ScMg3 (Pm-3m)
functional: PET-OMat-S (machine-learned potential)
modulus of rigidity (Hill average): 16.19 GPa
Young's modulus (Voigt–Reuss–Hill average): 42.92 GPa
elastic tensor component C11: 46.18 GPa
elastic tensor component C12: 38.32 GPa
elastic tensor component C44: 37.21 GPa
Poisson's ratio (Hill): 0.325

Ga2BiSe4 (P4/nnc)
functional: DFT (PBEsol)
conduction-band effective mass: 0.28 m_0

rock-salt PbSe (Fm-3m)
functional: PET-OMat-S (machine-learned potential)
cell volume per atom: 30.0 Å3/atom
experiment: volume 28.67 Å³/atom (298 K, diffraction)

Sn3ZnO4 (P4mm)
functional: rVV10
remark: doubtful
conduction-band effective mass: 0.67 m_0

ordered Sn0.5Ge0.25Si0.25O2 (C2)
functional: SevenNet-0 (machine-learned potential)
bulk elastic modulus: 10 GPa

Sb2SeTe2, sheet
functional: DFT (PBEsol)
remark: doubtful
EA: 4.67 eV

Pb2ZrTiO6 (P4mm)
functional: DFT (PBEsol)
heat of formation: -2.49 eV/atom

Ag3Pt3Si2 (Pmmm)
functional: DFT-LDA
near-Fermi-level density of states (DOS, window half-width ≈ 0.2 eV): 0.523 states/eV per atom

WCo2Al (Fm-3m), spins ferromagnetic
functional: DFT (PBEsol)
remark: doubtful
near-Fermi-level density of states (DOS, window half-width ≈ 0.4 eV): 0.919 states/eV per atom
electron spin polarization in an energy window around EF: -24.01 %

ordered SnSe0.5Te0.5, atomically thin sheet
functional: MS2
remark: doubtful
conduction-band effective mass: 0.11 m_0

Cu5HgSbO6 (P-31c)
functional: DFT (PBE)
calculated density: 7.366 g cm⁻³
⟨dNN⟩: 1.973 Å
length of lattice vector a: 5.792 Å
cell parameter along the c axis: 11.42 Å
avg. 1NN shell distance (Cu site): 1.969 Å

TiMo (Cmmm), +1% biaxial strain in the (001) plane
functional: EAM (force field)
remark: doubtful: it relaxed to a cell whose proportions differ from the given one's by over 8%
strain energy Es: 3.328 meV atom⁻¹
average in-plane normal stress (+ tensile, − compressive): 3.176 GPa